Simulation summary

Compound, Space group, Case, expt., Method, Result
TaCu₅, P4/mmm, -, -, DFT (PBEsol), lowest optical phonon at the zone centre (negative if imaginary) 91.29 cm⁻¹; resistivity from phonons at 300 K (in the basal plane) 11.24 μΩ cm; resistivity from phonons at 300 K (along c) 21.68 μΩ cm; electron-phonon coupling constant λ 0.518; electrons' mean free path at 300 K 7.566 nm
Hf₃V₂In, Cmmm, -, -, MACE-MPA-0 (machine-learned potential), lowest optical phonon at the zone centre (negative if imaginary) 51.41 cm⁻¹
LaGeN2F, Cmcm, -, -, DFT (r2SCAN), lowest optical phonon at the zone centre (negative if imaginary) 58.83 cm⁻¹
AgCuAl, Fmmm, -, -, SevenNet-0 (machine-learned potential), lowest optical phonon at the zone centre (negative if imaginary) 62.17 cm⁻¹
CrIr3, Pm-3m, -, -, DFT (r2SCAN), lowest optical phonon at the zone centre (negative if imaginary) 129.7 cm⁻¹
Ca₃N₂ (calcium nitride), P-3m1, "(10-10) biaxial strain, ε = +1.2%", -, SOGGA, lowest optical phonon at the zone centre (negative if imaginary) 115.5 cm⁻¹
Rb₂TaNbO₆, R3m, -, -, PET-OMAD-S (machine-learned potential), lowest optical phonon at the zone centre (negative if imaginary) 138.8 cm⁻¹
K₂InBiCl₆, R3, -, -, DFT (r2SCAN), lowest optical phonon at the zone centre (negative if imaginary) 47.54 cm⁻¹; mean electronic relative permittivity 3.390; long-wavelength refractive index (mean over directions) 1.841
Na2AgCl3, Immm, "+2% biaxial strain in the (001) plane, other dimensions held", -, PET-OMat-S+D3(BJ) (machine-learned potential), lowest optical phonon at the zone centre (negative if imaginary) 51.60 cm⁻¹
Si2S3, R-3m, -, -, DFT-LDA, lowest optical phonon at the zone centre (negative if imaginary) 119.9 cm⁻¹
GeI2, P3m1, -, -, rVV10, lowest optical phonon at the zone centre (negative if imaginary) 16.22 cm⁻¹
VWMoSi₆, Fmm2, -, -, PET-MAD-S 1.6 (machine-learned potential), lowest optical phonon at the zone centre (negative if imaginary) 153.4 cm⁻¹
CuBiS₂, Pnma, -, thermal conductivity = 0.5 W/(m K) (300 K), DFT (PBEsol), lowest optical phonon at the zone centre (negative if imaginary) 25.30 cm⁻¹; mean lattice thermal conductivity at 300 K 2.711 W/(m K); mean lattice thermal conductivity at 300 K with a single isotope of each element 2.715 W/(m K)
VRuRhZn, F-43m, -, -, MACE-MPA-0 (machine-learned potential), lowest optical phonon at the zone centre (negative if imaginary) 160.1 cm⁻¹
BaSrGaGe, Amm2, -, -, DFT (PBEsol), lowest optical phonon at the zone centre (negative if imaginary) 76.86 cm⁻¹
CaPtPb₂O₆, Cmmm, pressure: 2.5 GPa, -, hybrid DFT (HSE06), lowest optical phonon at the zone centre (negative if imaginary) 77.41 cm⁻¹